SnSr₂BaO [P4/mmm, #123]
functional: DFT (PBEsol)
lowest optical phonon at the zone centre (negative if imaginary): 63.97 cm⁻¹

Lu₂Ba₃S₆ [I4/mmm, #139]
functional: hybrid DFT (HSE06)
computed band gap: 2.4 eV

Ni₅Co [P6̄m2, #187]
functional: DFT (PBEsol)
formation energy: 0.0 eV per atom

RbBrF₆ [R3̄m, #166], biaxial ε∥ = +1.5%, (101̄0) plane
functional: PET-OMat-S (machine-learned potential)
remark: without LO-TO splitting
highest zone-center phonon: 536 cm⁻¹
observed: unstrained RbBrF6 (R-3): highest zone-centre phonon 564 cm⁻¹ (powder, Raman spectroscopy at room temperature)

Al₂Au₂Y [I4/mmm, #139]
functional: optB88-vdW
density of states within about 0.2 eV of the Fermi level: 0.518 states/eV per atom

La2Ga2O2Se3S [Pmc21]
functional: DFT (r2SCAN)
lowest optical phonon at the zone centre (negative if imaginary): 56.25 cm⁻¹

L12 Pd₃Fe, biaxial ε∥ = +1.5%, (110) plane
functional: DFT (r2SCAN)
density: 10.63 g/cm³
mean distance to the nearest neighbour: 2.698 Å
shortest distance from Pd to its first shell of neighbours: 2.698 Å
longest distance from Pd to its first shell of neighbours: 2.771 Å
strain normal to the (110) plane: -1.171 %

Co₄RhNb [F4̄3m, #216]
functional: PBEsol+DMFT
largest lasting moment of a d shell in the paramagnet: 0.623 μB
largest instantaneous moment of a d shell: 1.749 μB
mass enhancement of the quasiparticles: 1.866

Rh₅Mg [P6̄2m, #189], biaxial ε∥ = +2%, (0001) plane
functional: LDA (VWN)
computed band gap: 0.0 eV

Ti6PdSn2 [P-62m]
functional: r2SCAN+SOC
formation energy: -0.4 eV per atom

Hg₂MgTe₃ [Imm2, #44], external pressure of 6 GPa
functional: DFT (LDA)
remark: without LO-TO splitting
highest zone-center phonon: 315 cm⁻¹

Sn₂SrSbAs [C2/m, #12]
functional: DFT (r2SCAN)
highest zone-centre vibration of the computed cell: 174.8 cm⁻¹
energy of mixing from SrSn2Sb2 and SrSn2As2 in the R-3m structure: 18.24 meV/atom